Within r2SCAN+rVV10, SnAg₂BaSe₄ [I222] is found to have a volume of 27.8 Å^3/atom. In experiments on SnAg2BaSe4 (I222), the volume is 27.81 Å³/atom (298 K, diffraction). Within PBE, BaCs₂Te₂ [Cmc2₁] is found to have a volume of 57.4 Å^3/atom. CoCeP [P6₃/mmc] (spin polarisation off) was studied in r2SCAN, where its volume equals 17.1 Å^3/atom. Ni₁₆Ti₆Si₇ [Fm-3m] was studied in r2SCAN+rVV10, where its volume equals 11.7 Å^3/atom. Within r2SCAN+rVV10, Lu₂GeBr₂ [R-3m] is found to have a volume of 26.9 Å^3/atom. Within r2SCAN+D4, Si₃H₃OBr₇·H₂O [P1] is found to have a volume of 24.6 Å^3/atom. Within r2SCAN+U+rVV10, RuMnBr₅ [C2] is found to have a volume of 28.0 Å^3/atom. ZnMgBaP₂ [P3m1] was studied in HSE06, where its volume equals 23.6 Å^3/atom. Within r2SCAN, MgAgF₅ [P-1] is found to have a volume of 13.3 Å^3/atom. LaTlIn [P63/mmc] (no spin) was studied in r2SCAN, where its volume equals 28.9 Å^3/atom. Within r2SCAN, PbRh₂Gd [Fm-3m] is found to have a volume of 19.1 Å^3/atom. Within r2SCAN0, LiNaCs₃F₅ [I4mm] is found to have a volume of 19.7 Å^3/atom. Within r2SCAN+rVV10, Mn₂CaN₂ [P-3m1] is found to have a volume of 12.5 Å^3/atom. Within r2SCAN, cementite (Fe₃C) [Pnma] is found to have a volume of 9.3 Å^3/atom. In the lab, it shows a volume of 9.66 Å³/atom (40 K, diffraction). Fe₂MnO₄ [R3m] was studied in HSE06, where its volume equals 10.9 Å^3/atom. As measured, Fe2MnO4 (Fd-3m) has a volume of 10.96 Å³/atom (diffraction). Ta₅Ce₂O₉ [P4/mmm] was studied in PBE, where its volume equals 13.1 Å^3/atom. Within r2SCAN, CoCaLiF₆ [P-31c] is found to have a volume of 11.6 Å^3/atom. Within r2SCAN, Rh₂KAsTe [P4/nmm] is found to have a volume of 23.3 Å^3/atom. InAg₂Ca₂ [P4/mbm] was studied in r2SCAN, where its volume equals 25.1 Å^3/atom. Ac₄Ca₅C₂ [Immm] was studied in r2SCAN+rVV10, where its volume equals 38.9 Å^3/atom. Within r2SCANh, TaYb₃NaO₆ [R-3c] (spin polarisation off) is found to have a volume of 12.9 Å^3/atom. Within r2SCAN+U, Cr₂Ba₂CsF₁₁ [I4/mmm] is found to have a volume of 17.2 Å^3/atom. Experiment gives it a volume of 17.24 Å³/atom (293 K, diffraction). Within r2SCAN, LiCuGe [P4/nmm] is found to have a volume of 15.7 Å^3/atom. Rb2MgCrF6 [P4/mmm] was studied in HSE06, where its volume equals 14.5 Å^3/atom.